Benchmark for Na2CdGe2S6 (Cc)

Volume: calculated: BEEF-vdW 25.36 Å³/atom; PBE0 24.78 Å³/atom; SCAN 24.08 Å³/atom; GGA-PBEsol 23.92 Å³/atom; DFT-LDA 22.63 Å³/atom; revPBE+D3 23.06 Å³/atom; r²SCAN 24.39 Å³/atom; r²SCAN+rVV10 23.74 Å³/atom; revTPSS 24.72 Å³/atom; optB86b-vdW 24.02 Å³/atom; optB88-vdW 24.28 Å³/atom; vdW-DF3-opt2 23.87 Å³/atom; GGA-PBE 25.37 Å³/atom; HSE 24.6 Å³/atom | measured: 23.99 Å³/atom (296 K, diffraction); 23.93 Å³/atom (293 K, diffraction)
Density: calculated: r²SCANh 3.08 g/cm³; r²SCAN+rVV10 3.15 g/cm³; r²SCAN 3.07 g/cm³ | measured: 3.128 g/cm³ (monoclinic, calculated from X-ray cell); 3.121 g/cm³ (monoclinic, calculated from X-ray cell)